Calculated properties

formula & symmetry & case & functional & remark & result & experiment \\
\hline
tetragonal manganese germanium diphosphide & I-42d & - & r²SCAN0 & - & lattice constant a 5.649 Å; c-axis lattice parameter 10.569 Å & - \\
cotunnite-type lead dibromide & Pnma & - & r²SCAN0 & - & lattice constant a 8.144 Å; lattice constant b 4.731 Å; c-axis lattice parameter 9.795 Å & a = 8.059, b = 4.732, c = 9.54 Å (diffraction, on the paper's own axes) \\
orthorhombic lanthanum gallate & - & - & r²SCAN+D3 & - & electronic dielectric constant 4.63 & - \\
corundum (aluminium oxide) & - & - & revPBE & - & average volume per atom 8.9 Å3/atom & volume 8.47 Å³/atom (diffraction) \\
monoclinic nickel(II) tungstate & - & - & vdW-DF-cx & without LO-TO splitting & top zone-centre optical mode 826 cm⁻¹ & highest zone-centre phonon 891 cm⁻¹ (wolframite, monoclinic, powder, Raman) \\
A15 Nb3Al & Pm-3n & - & r²SCAN+rVV10 & - & formation energy per atom -0.22 eV per atom & formation enthalpy -77 kJ/mol, or -0.2 eV/atom (powder, 298 K, Knudsen effusion vapour pressure) \\
trigonal F12 H24 N6 O12 S3 Sb4 & P3 & - & BLYP & it relaxed far from the starting structure & static k value 9.9 & static permittivity 7.6 (single crystal, along a, independent of temperature) \\
orthorhombic BWO & Pca21 & - & rev-vdW-DF2 & - & lattice constant a 5.475 Å; lattice constant b 16.571 Å; c-axis lattice parameter 5.471 Å & a = 5.441, b = 16.44, c = 5.47 Å (298 K, powder XRD, on the paper's own axes) \\
rhombohedral cobalt(II) carbonate & R-3c & - & AM05, Reuss's bound, as under hydrostatic pressure & - & compression modulus 125 GPa & bulk modulus 125 GPa (calcite structure, powder, 300 K, high-pressure energy-dispersive XRD) \\
1T-platinum(IV) sulfide & P-3m1 & - & PBEsol & - & frequency of the highest optical mode at Γ with LO–TO splitting 327 cm⁻¹ & - \\
euclase (BeAlSiO4(OH)) & - & - & r²SCANh & - & formation energy per atom -2.82 eV per atom & formation enthalpy -2533 kJ/mol (euclase, 298 K) \\
α-magnesium hydride & - & - & OFR2 & - & average volume per atom 9.9 Å3/atom & volume 10.27 Å³/atom (diffraction) \\
monoclinic zinc tungstate & P2/c & at the r2SCAN geometry & LC-ωPBE & - & computed smallest direct gap 9.81 eV & - \\
orthorhombic aluminum tungstate & - & - & revPBE+D3 & D3 may have made this false; the highest polar mode's & TO phonon frequency at Γ 1028 cm⁻¹ & - \\
cubic potassium metal & Im-3m & - & PBE0 & - & lattice constant a 5.329 Å & a = 5.225 Å (bcc, low temperature, samples possibly strained) \\
cubic barium tin oxide & - & - & PBE+D3 & - & static k value 22.6 & static permittivity 18 (perovskite, 298 K) \\
triclinic Cs1 Cu1 S6 & P-1 & - & PBE & it relaxed far from the starting structure & formation energy per atom -0.33 eV per atom & - \\
NbSe3 & P21/m & - & optB86b-vdW & - & average volume per atom 21.6 Å3/atom & volume 21.39 Å³/atom (diffraction) \\
monoclinic Cs1 Sb1 Se2 & P21/c & - & r²SCAN+rVV10, corrected for spin-orbit coupling & - & formation energy per atom -0.84 eV per atom & - \\
cubic barium metal & Im-3m & - & PBE & - & aggregate shear modulus 5.63 GPa; E_iso 13.9 GPa; polycrystalline Poisson's ratio ν 0.236; elastic tensor component C11 11.8 GPa; elastic tensor component C12 7.3 GPa; elastic tensor component C13 7.3 GPa & shear modulus 5 GPa, Young's modulus 12.4 GPa (BCC, 298 K), Poisson's ratio 0.28 (bcc), C11 12.6 GPa (single crystal), C12 8 GPa (single crystal) \\
cubic calcium zirconium oxide & Pm-3m & - & BEEF-vdW & - & lattice constant a 4.147 Å & a = 4.02 Å (diffraction) \\
cubic zinc disulfide & Pa-3 & - & PBE & - & formation energy per atom -0.37 eV per atom & - \\
hexagonal Mo3 O8 Zn2 & P63mc & - & revTPSS & - & formation energy per atom -1.77 eV per atom & - \\
AlB2-type LuB2 & P6/mmm & - & PBE+D3 & - & lattice constant a 3.206 Å; c-axis lattice parameter 3.663 Å & a = 3.246, c = 3.704 Å (hexagonal) \\